PBEsol predicts that Na4CsCl5 (Immm, orthorhombic) has a volume of 26.4 Å³/atom.

PET-OMat-S (machine-learned potential) gives HfCu2 (P6/mmm) (+0.75% biaxial strain in the (0001) plane) a volume of 15.1 Å³/atom.

PET-OMat-S (machine-learned potential) gives KAg2VO4 (I-42m) (at 2.5 GPa) a volume of 15.3 Å³/atom.

r²SCAN gives Y3AsTe2 (P-3m1, trigonal) (+1.5% (0001) biaxial strain) a volume of 28.1 Å³/atom.

HISS predicts that Ge2Si5C (Pmm2, orthorhombic) has a volume of 17.7 Å³/atom.

AM05 gives ZnCdGe (Cmcm, orthorhombic) (remark: doubtful: the cell's symmetry or starting geometry may have kept it from a lower structure) a volume of 19.3 Å³/atom.

Stillinger-Weber (force field) gives CdSe (cadmium selenide) (R3m, rhombohedral) ([1-100] axis strained uniaxially by -3%) a volume of 27.3 Å³/atom. Experimentally, unstrained CdSe (P63mc) has a volume of 28.05 Å³/atom (diffraction).

LDA predicts that ZnNiGe (Pmmm, orthorhombic) has a volume of 14.2 Å³/atom.

PBEsol gives In2BaO4 (Fd-3m, cubic) (pressurized to 3 GPa) a volume of 15.6 Å³/atom. Experimentally, In2BaO4 (P21/c) at ambient pressure has a volume of 14.68 Å³/atom (diffraction).

HSE06 gives In2SeBr6 (I4/m, tetragonal) a volume of 32.6 Å³/atom.

PET-MAD-S 1.6 (machine-learned potential) predicts that Mg3Rh3Ge (R-3m) has a volume of 15.9 Å³/atom.

PBEsol predicts that Al2GaAuCa (I4mm, tetragonal) has a volume of 19.5 Å³/atom.

PBEsol gives TiK2Br4Cl2 (I4/mmm, tetragonal) a volume of 28.7 Å³/atom.

B3LYP+SOC gives Na2CaSnCl6 (R3) a volume of 28.5 Å³/atom.

Stillinger-Weber (force field) predicts that Cd6S2Te3Se (P1, triclinic) has a volume of 29.6 Å³/atom.

PBEsol predicts that Al3GaAs4 (P-43m, cubic) (-3% (001) biaxial strain) has a volume of 22.3 Å³/atom.